Calculated properties

Cd4Te3Se (space group P-43m) was studied in bond-order (force field), where its mean atomic volume equals 32.3 Å^3/atom.

HgZn4SeS2Te2 (space group R3m) was studied in PET-OMAD-S (machine-learned potential), where its mean atomic volume equals 24.2 Å^3/atom.

CuPt-ordered Ga2AsSb (space group R3m) was studied in PBEsol, where its mean atomic volume equals 25.8 Å^3/atom.

Within PBE+D3(BJ), Li3PS4 (space group I-42m) is found to have a mean atomic volume of 18.6 Å^3/atom.

Y4MgZnS8 (space group F-43m) was studied in PBEsol, where its mean atomic volume equals 23.5 Å^3/atom.

K3Na3Sb2O8 (space group P2) was studied in PBEsol, where its mean atomic volume equals 14.8 Å^3/atom.

Experimentally, Ni3Sn4 (C2/m) has a volume of 17.86 Å³/atom (diffraction). Ni3Sn4 (space group C2/m) was studied in PBEsol, where its mean atomic volume equals 17.5 Å^3/atom.

Within GFN1-xTB (tight binding), SnGe (space group F-43m) is found to have a mean atomic volume of 28.3 Å^3/atom.

Within PET-OMat-S (machine-learned potential), Hf4ZrN5 (space group Immm) is found to have a mean atomic volume of 11.7 Å^3/atom.

HfGeSi4N8 (space group Pm) was studied in GFN1-xTB (tight binding), where its mean atomic volume equals 12.3 Å^3/atom.

In experiments on TiO2 (P42/mnm), the volume is 10.41 Å³/atom (diffraction). TiO2 (space group P42/nmc) was studied in SevenNet-l3i5 (machine-learned potential), where its mean atomic volume equals 10.2 Å^3/atom.

Within PBEsol, Mg3TeO6 (space group R-3) is found to have a mean atomic volume of 11.1 Å^3/atom.